Within r2SCAN+U, Cu2NiO5W (space group C2/m) is found to have a volume of 12.7 Å³/atom.

Mn2V (space group P-3m1) was studied in r2SCAN meta-GGA, where its volume equals 14.0 Å³/atom.

Within r2SCAN+rVV10, N4Sn2TaY (space group C2/c) is found to have a volume of 17.0 Å³/atom.

Within r2SCAN+rVV10, LaBiO2 (space group P21/m) is found to have a volume of 21.8 Å³/atom.

CsFeSe2 (space group C2/c) was studied in r2SCAN meta-GGA, where its volume equals 31.9 Å³/atom.

V4As3 (space group Cmcm) (no spin) was studied in r2SCAN meta-GGA, where its volume equals 14.7 Å³/atom. As measured, V4As3 (C2/m) has a volume of 15.09 Å³/atom (diffraction).

MnFeGa2 (space group I-4m2) was studied in r2SCAN meta-GGA, where its volume equals 13.4 Å³/atom.

NbO2F (space group I-4) was studied in r2SCAN meta-GGA, where its volume equals 14.9 Å³/atom.

Within r2SCAN+U+rVV10, Cu2NiO3 (space group Pmmn) is found to have a volume of 9.6 Å³/atom.

Within r2SCAN+rVV10, At4CsRb2Tl (space group R-3m) is found to have a volume of 51.8 Å³/atom.

Within r2SCAN meta-GGA, BCo8Mn4Si3 (space group Pm-3m) is found to have a volume of 10.5 Å³/atom.

Ni6O11V2 (space group P-3) was studied in r2SCAN+U, where its volume equals 11.8 Å³/atom.